SrCo$_2$Si$_2$O$_7$ (Pmn2$_1$) by PBE+U -> E$_f$ -2.6 eV per atom
MgGeSn2N4 (C2) by PBE+D3 -> atomic volume 15 Å³ per atom
ordered Si$_{0.5}$Sn$_{0.5}$ (Cm) by r²SCAN -> density of states N(E) averaged over approximately E$_F$ ± 0.2 eV 0.037 states/eV per atom
In2PAs (Ima2) by HSE06 -> calculated energy band gap 0.9 eV
ordered Si$_{0.5}$Ge$_{0.5}$ (P6$_3$/mmc) by optB88-vdW (remark: doubtful: it includes the strain energy of another functional's geometry) -> E$_f$ 0.4 eV per atom
ZrSSe (P3m1) by PBE+D3(BJ) -> a-axis length 3.680 Å, lattice parameter c 5.869 Å, D$_{calc}$ 4.880 g/cm3, average nearest-neighbor distance ⟨d$_{NN}$⟩ 2.595 Å
Sn2GeSi3N8 (C2), +1.6% biaxial strain in the (001) plane by HSE06@PBE -> calculated minimum direct band gap 2.988 eV
θ-Ni$_2$Si (P6$_3$/mmc) by PBE -> density of states N(E) averaged over approximately E$_F$ ± 0.2 eV 0.556 states/eV per atom
InBSb$_2$ (P-4m2), -2% (001) biaxial strain by PBE -> density of states N(E) averaged over approximately E$_F$ ± 0.2 eV 0.174 states/eV per atom, strain energy E$_s$ 6.345 meV per atom, average in-plane stress (tensile positive) -1.937 GPa
Li$_4$SrTe$_2$Br$_2$ (P4/mmm) by PW91 -> electron band mass 0.30 m₀
MgGePBi (R3m), +1.6% [1-100] uniaxial strain, lateral dimensions fixed by PBE+D3(BJ) -> calculated energy band gap 0.0 eV
RuNi2Ge (Fm-3m), on the lattice of RuNi2Sn by PW91 -> total magnetic moment per atom 0.2 Bohr magnetons per atom
LaScS$_3$ (Pnma) by PBEsol -> electron band mass 0.85 m₀
MnP-type PtGe by MACE-MPA-0 (machine-learned potential) -> atomic volume 17 Å³ per atom; vs experimental value: volume 16.08 Å³/atom (diffraction)
ScGaB$_2$N$_4$ (P-42m) by PBEsol -> elastic tensor component C$_{13}$ 165.8 GPa, elastic tensor component C$_{33}$ 470.6 GPa, elastic tensor component C$_{44}$ 51.89 GPa, Poisson's ratio (Voigt–Reuss–Hill average) 0.344, polycrystalline longitudinal sound velocity 8.771 km/s, isotropic aggregate V$_S$ 4.279 km/s
Hf3Nb2WN6 (Cmmm) by PET-MAD-S 1.6 (machine-learned potential) -> atomic volume 11 Å³ per atom